tetragonal CHfNTa (No. 123)
functional: DFT-PBE
formation enthalpy: -1.1 eV atom⁻¹

TiAl2 (I4/mmm)
functional: DFT-PBEsol
mean atomic volume: 16 Å3/atom
experimental value: TiAl2 (Cmmm): volume 16.09 Å³/atom (diffraction)

tetragonal AlGaN2 (No. 123), under uniaxial strain of -2% in the [001] direction
functional: HSE06@PBE
calculated lowest direct bandgap: 3.308 eV

antifluorite Na2Se (Fm-3m)
functional: GW (G₀W₀@PBE)
calculated lowest direct bandgap: 3.561 eV